Simulation summary

- H₂Al₂SO₃, 2D sheet: r2SCAN+D3(BJ)-ATM calculated E_gap 2.10 eV
- Hf3As2S3 in P-62m, (10-10) surface, 18.5 Å film: DFT-PBE calculated E_gap 0.00 eV
- Ge₂SeTe in P2₁/m: HSE06@PBE calculated E_gap 0.48 eV
- Fe2B in I4/mcm, (101) surface, 6.4 Å film: DFT-PBE calculated E_gap 0.00 eV [measured: bulk Fe2B (I4/mcm): band gap = 0 eV (a metal, no gap)]
- Ti3AlO6 in R3: vdW-DF2 calculated E_gap 0.00 eV
- TiZrO₄ (titanium zirconium oxide) in I4̄m2: vdW-DF-cx calculated E_gap 2.18 eV [measured: TiZrO4 (alloy, Pbcn): band gap = 3.65 eV (diffuse reflectance at room temperature)]
- YNbO₄ (yttrium niobium oxide) in P2/c, (001) slab, 5.3 Å thin film: DFT-PBEsol calculated E_gap 4.12 eV [measured: bulk YNbO4 (monoclinic fergusonite, C2/c): band gap = 4.55 eV (powder, UV-vis diffuse reflectance)]
- Al₂PAs in R3m, (112̄0) slab, 5.9 Å thin film: hybrid DFT (HSE06) calculated E_gap 0.94 eV
- Hf-Pt-Cd compound Hf₄PtCd in C2/m, (100) slab, 5.8 Å thin film: DFT-PBEsol calculated E_gap 0.00 eV
- HfSSe in P2/m, 2D sheet, 2-layer-thick film: rev-vdW-DF2 calculated E_gap 0.51 eV
- sulvanite Cu3VS4 in P-43m: B3LYP (remark: doubtful: the run may have ended in a false, metastable or unconverged electronic or spin state) calculated E_gap 2.55 eV [measured: band gap = 1.3 eV (infrared absorption edge)]
- RuMnO₄ (ruthenium manganese oxide) in Cmmm, (010) slab, 6.4 Å thin film: DFT-PBE (remark: doubtful) calculated E_gap 0.00 eV
- V₂Cl (vanadium chloride) in C222, (001) slab, 11.5 Å thin film: DFT (LDA) calculated E_gap 0.00 eV
- MoTi3S8 in Cmmm: DFT (r2SCAN) calculated E_gap 0.00 eV
- rhombohedral BaTiO₃: hybrid DFT (HSE06) calculated E_gap 3.56 eV [measured: BaTiO3 (perovskite, P4mm): band gap = 3.3 eV (approximate)]
- AlBN₂, (112̄0) thin film, thickness ~7 Å, P replacing the outermost N atoms: HSE06@PBE calculated E_gap 2.78 eV
- Hf₄SeS₇, 2D sheet: HSEsol calculated E_gap 1.70 eV
- Mo₃TlSe₃ (molybdenum thallium selenide) in P6₃/m, (0001) slab, 8.9 Å thin film: WC calculated E_gap 0.00 eV [measured: bulk Mo3TlSe3 (P63/m): band gap = 0 eV (a metal, no gap)]
- cubic SrTiO₃: rSCAN calculated E_gap 2.40 eV [measured: band gap = 3.2 eV (cubic perovskite)]
- PbGe₃STe₃ in Pm: LDA (VWN) calculated E_gap 0.34 eV
- Li2TaNbO6 in R-3, (11-20) surface, 5.2 Å film: HSE06@PBE (remark: doubtful: the cells may differ in a second way, such as a distortion that only some of them made, so their differences needn't come from the stated change) calculated E_gap 5.57 eV
- Sr-Hg compound SrHg in Pm3̄m, (110) slab, 5.7 Å thin film: DFT-PBE calculated E_gap 0.00 eV
- Au-Sn compound AuSn₄, (001) thin film, thickness ~10 Å, Pb replacing the outermost Sn atoms: revPBE calculated E_gap 0.00 eV
- Ta-W compound TaW in Cmmm, (100) slab, 9.7 Å thin film: vdW-DF calculated E_gap 0.00 eV